Formula & Symmetry & Case & Theory & Result & expt. \\
\hline
PbZnS2 & P3m1 & - & DFT (PBEsol) & calculated smallest direct gap 1.425 eV & - \\
Ru$_{2}$RhNiAl$_{4}$ & R$\bar{3}$m & - & PET-OMat-S (machine-learned potential) & lowest Γ-point phonon frequency excluding acoustic modes (imaginary reported as negative) 147.4 cm-1 & - \\
Mg$_{2}$CdZnS$_{4}$ & Pm & (010) biaxial strain, ε$_{∥}$ = +2.25%, ε$_{⊥}$ = 0 & DFT (PBEsol) & hole eff. mass (directional harmonic avg.) 0.442 m₀; strain energy E$_{s}$ 9.172 meV per atom; average in-plane stress (tensile positive) 2.985 GPa & - \\
Mo$_{5}$Ni & Cmmm & pressure: 7.5 GPa & PET-OMat-S (machine-learned potential) & average volume per atom 14.6 Å³ per atom & - \\
BiSbO$_{4}$ & P$\bar{1}$ & pressure: 5 GPa & PET-MAD-S 1.6 (machine-learned potential) & average volume per atom 13.0 Å³ per atom & BiSbO4 (C2/c) at ambient pressure: volume 12.86 Å³/atom (293 K, diffraction) \\
SnSi$_{7}$ & P$\bar{4}$3m & - & DFT-LDA & Voigt–Reuss–Hill shear modulus 53.88 GPa; Hill-averaged Young's modulus 133.3 GPa; stiffness matrix element C11 138.6 GPa; stiffness matrix element C12 57.34 GPa; stiffness matrix element C44 65.07 GPa & - \\
RuCoIr & I4mm & - & PET-OMat-S (machine-learned potential) & lowest Γ-point phonon frequency excluding acoustic modes (imaginary reported as negative) 139.4 cm-1 & - \\
Mg$_{3}$HgSeSTe$_{2}$ & P3m1 & - & WC & hole eff. mass (directional harmonic avg.) 0.196 m₀ & - \\